Q: What does r2SCAN give for GaMgPdY in F4̄3m (remark: without LO-TO splitting)?
A: The highest Γ-point phonon frequency is 225 cm-1.

Q: What does PBEsol give for H₄KPd₂Rb₃ in Amm2 (remark: without LO-TO splitting)?
A: The highest Γ-point phonon frequency is 1703 cm-1.

Task: estimate the EAM (force field) result for fluorite-type platinum dialuminide in Fm3̄m.
Answer: V/N 16.9 Å³ per atom
In the lab, PtAl2 (Fm-3m) shows a volume of 17.20 Å³/atom (diffraction).

Task: estimate the OFR2 result for chalcopyrite AgAlS2 in I-42d.
Answer: V/N 20.8 Å³ per atom
Experiment gives it a volume of 20.80 Å³/atom (diffraction).

Task: estimate the PBEsol+D3(BJ) result for B₄N₃P in Pm.
Answer: directional harmonic mean hole mass ⟨1/mh*⟩⁻¹ 0.298 m₀

Q: What does LDA give for KS₂Sc in P3̄m1?
A: The V/N is 21.6 Å³ per atom.
As measured, KS2Sc (R-3m) has a volume of 22.76 Å³/atom (292 K, diffraction).

Q: What does r2SCAN give for LaCuSe2 in C2/m?
A: The Hill-averaged shear modulus GH is 21.21 GPa, the Young's modulus E in the Hill approximation is 56.13 GPa, the ν (Hill average) is 0.323, the polycrystalline longitudinal elastic wave velocity vl is 3.754 km/s and the polycrystalline transverse sound velocity is 1.918 km/s.

Task: estimate the r2SCAN result for As₂Hg₃In₃PSe₃ in Cm (+4.5% equibiaxial strain in (010)) (remark: without LO-TO splitting).
Answer: highest Γ-point phonon frequency 297 cm-1

Q: What does AM05 give for LiNa2CuO2 in I4/mmm?
A: The V/N is 14.2 Å³ per atom.

Q: What does r2SCAN give for AlInRaTe₄ in I222 (-2.4% uniaxial strain parallel to [100])?
A: The energy relative to the unstrained structure is 3.317 meV per atom and the axial stress under uniaxial loading (tensile positive) is -1.123 GPa.

Task: estimate the HSE06 result for Au₄HfSc in P4/mmm (remark: without LO-TO splitting).
Answer: highest Γ-point phonon frequency 237 cm-1

Task: estimate the optB88-vdW result for InGa4Bi5 in I-4m2.
Answer: computed band gap Eg 0.00 eV

Task: estimate the SevenNet-0+D3(BJ) (machine-learned potential) result for Bi₃SSbSeTe₄ in Cm.
Answer: bulk modulus B0 35 GPa

Task: estimate the GAM result for AgAlGaNi in F4̄3m.
Answer: density of states within about 0.2 eV of the Fermi energy 0.249 states/eV per atom, mean Fermi speed 10.29 10⁵ m/s, Hill-averaged shear modulus GH 42.95 GPa, Young's modulus E in the Hill approximation 114.7 GPa, c11 135.6 GPa and c12 105.6 GPa

Task: estimate the LDA result for GeHg₂P₄Sn in I4̄.
Answer: V/N 23.1 Å³ per atom

Task: estimate the MACE-MPA-0+D3(BJ) (machine-learned potential) result for AsISe in P2₁/m.
Answer: bulk modulus B0 27 GPa

Q: What does LDA give for GaB4As3PSb in P1?
A: The directional harmonic mean hole mass ⟨1/mh*⟩⁻¹ is 0.229 m₀.

Task: estimate the rMS-RPBEl result for C₃Ti₂V in Immm.
Answer: enthalpy of formation -0.77 eV per atom

Q: What does LDA give for Na₃S₂Se₂V in Cmm2 (remark: doubtful: it includes the strain energy of another functional's geometry)?
A: The enthalpy of formation is -0.89 eV per atom.

Q: What does PET-OMat-S (machine-learned potential) give for BeHg₂Te₅Zn₂ in R3m?
A: The lowest optical phonon frequency at Γ (imaginary shown as negative) is 19.80 cm-1, the average lattice thermal conductivity at 300 K is 1.289 W/mK, the phonon thermal conductivity κph in the plane normal to c at 300 K is 1.505 W/mK, the lattice thermal conductivity κL along c at 300 K is 0.857 W/mK and the κl,avg (300 K, no isotope scattering) is 1.301 W/mK.

Q: What does r2SCAN give for MoNi₃ in Pmmm?
A: The V/N is 11.7 Å³ per atom.
Measurements on MoNi3 (Pmmn) find a volume of 11.90 Å³/atom (diffraction).

Task: estimate the PBEsol result for Hf₃N₆V₂Zr in P6̄m2 (using the Hf₃ZrNb₂N₆ cell parameters).
Answer: 300 K lattice-scattering resistivity in the basal plane 121.0 uOhm cm, e-ph resistivity at 300 K (I ∥ c) 102.8 uOhm cm, electron-phonon coupling constant λ 0.872 and average distance an electron travels between collisions at 300 K 1.552 nm

Q: What does OFR2 give for Co₂Si (dicobalt silicide) in Fm3̄m (+2% equibiaxial strain in (001))?
A: The V/N is 12.0 Å³ per atom.
Measurements on unstrained Co2Si (Pnma) find a volume of 10.89 Å³/atom (diffraction).

Task: estimate the LDA result for KOTl in R3̄m.
Answer: CBM effective mass 0.27 m₀

Q: What does PBEsol give for layered hexagonal MgMoN₂ (+3% equibiaxial strain in (101̄0))?
A: The computed smallest direct gap is 1.531 eV.

Q: What does r2SCAN give for Ca₂CdCsO₄Rb in Cm?
A: The V/N is 20.0 Å³ per atom.

Q: What does PBEsol give for Al₅RhRu₄ in P4/m?
A: The c33 is 345.8 GPa, the c44 is 130.7 GPa, the ν (Hill average) is 0.277, the polycrystalline longitudinal elastic wave velocity vl is 6.772 km/s, the polycrystalline transverse sound velocity is 3.762 km/s and the Debye characteristic temperature from elastic data is 528.4 K.

Task: estimate the HSE06 result for ordered Sn₀.₄Si₀.₃Ge₀.₃ in Cm.
Answer: enthalpy of formation 0.09 eV per atom

Q: What does r2SCAN give for F₆HgNi in R3̄?
A: The V/N is 12.6 Å³ per atom.

Task: estimate the PBEsol result for Co₂FeSb in I4/mmm.
Answer: lowest optical phonon frequency at Γ (imaginary shown as negative) 138.8 cm-1

Task: estimate the PET-MAD-S 1.6 (machine-learned potential) result for Al5AsSb4 in R3m (at 3 GPa) (remark: without LO-TO splitting).
Answer: highest Γ-point phonon frequency 372 cm-1

Task: estimate the HSE06 result for CNRuW₃ in C2.
Answer: density of states within about 0.4 eV of the Fermi energy 0.376 states/eV per atom